Simulation summary

HfTi4N5 (space group I4/m), -4.5% biaxial strain parallel to (100) / r2SCAN meta-GGA / atomic volume 9 Å^3/atom
W3MoO12 (space group Cm), uniaxial [100] strain of -1.2% / PET-OMat-S (machine-learned potential) / atomic volume 14 Å^3/atom
W3MoTe8 (space group Pm), +3% biaxial strain parallel to (001) / PBE+D3(BJ) / atomic volume 25 Å^3/atom
Pd2Ni5 (space group Immm) / MACE-MPA-0 (machine-learned potential) / atomic volume 12 Å^3/atom
Pb2HfTiO6 (space group I4/m), -1.5% uniaxial strain along [100] / MACE-MPA-0 (machine-learned potential) / atomic volume 13 Å^3/atom
K4LiAlF8 (space group C2/m) / PBE+D4 / atomic volume 15 Å^3/atom
Pb3CdS4 (space group Pmmm), -1% biaxial strain parallel to (001) / revPBE / atomic volume 26 Å^3/atom
SnGeSi (space group Imm2) / DFT (PBEsol) / atomic volume 25 Å^3/atom
Sn2S3Se (space group P3m1) / rev-vdW-DF2 / atomic volume 24 Å^3/atom
sodium hexafluoroscandate (Na3ScF6) (space group P2_1/c) / r2SCAN meta-GGA / atomic volume 13 Å^3/atom; vs experiment: volume = 13.20 Å³/atom (diffraction)
NbTa5IrPt (space group Pmm2) / PET-OMat-S (machine-learned potential) / atomic volume 17 Å^3/atom
KYO2 (space group R-3m) / PET-OMat-S (machine-learned potential) / atomic volume 16 Å^3/atom
rock salt tin(II) telluride (space group Fm-3m) / DFT (PBEsol) / atomic volume 31 Å^3/atom; vs experiment: volume = 31.11 Å³/atom (diffraction)
rokühnite (H4FeO2Cl2), +1.5% biaxial strain parallel to (010) / DFT (PBEsol) / atomic volume 12 Å^3/atom; vs experiment: unstrained H4FeO2Cl2 (C2/m): volume = 12.57 Å³/atom (diffraction)
Hf4In2BO (space group P-3m1) / DFT (PBEsol) / atomic volume 18 Å^3/atom
HfNbNi2 (space group P4/mmm), under 9 GPa pressure / DFT (PBEsol) / atomic volume 14 Å^3/atom
MoSSe (space group P6_3mc), +1.6% biaxial strain parallel to (0001) / GFN1-xTB (tight binding) (remark: doubtful: it relaxed to a cell whose proportions differ from the given one's by over 8%) / atomic volume 19 Å^3/atom
CdGa2GeN4 (space group I-4), -1.5% biaxial strain parallel to (001) / SevenNet-l3i5 (machine-learned potential) / atomic volume 12 Å^3/atom
BiInS2Te (space group Imm2) / PET-OMAD-S (machine-learned potential) / atomic volume 33 Å^3/atom
Si6C5Ge (space group P3m1), at 4.5 GPa / GFN1-xTB (tight binding) / atomic volume 13 Å^3/atom
InGaSb2 (space group P3m1), uniaxial [1-100] strain of -1.5% / DFT (PBE) / atomic volume 33 Å^3/atom
Ba2ZrTiO6 (space group P4/mmm), uniaxial [110] strain of +1.5% / r2SCAN meta-GGA / atomic volume 14 Å^3/atom
In2GaN2As (space group Imm2) / PBE+D3(BJ) / atomic volume 18 Å^3/atom
InGa2Sb3 (space group I-4m2), +2.4% biaxial strain parallel to (100) / PET-OMAD-S+D3(BJ) (machine-learned potential) / atomic volume 30 Å^3/atom